| Compound | Space group | System | Method | Cell parameter a [angstrom] | Unit-cell parameter c [angstrom] | Mass density [g cm⁻³] | Average distance from each atom to its closest neighbor [angstrom] | expt. |
|---|---|---|---|---|---|---|---|---|
| K6MnSe4 | P63mc | spins ferromagnetic | DFT-PBEsol | 10.14 | 7.871 | 2.866 | 2.931 | K6MnSe4 (P63mc): a = 10.263, c = 7.885 Å (diffraction) |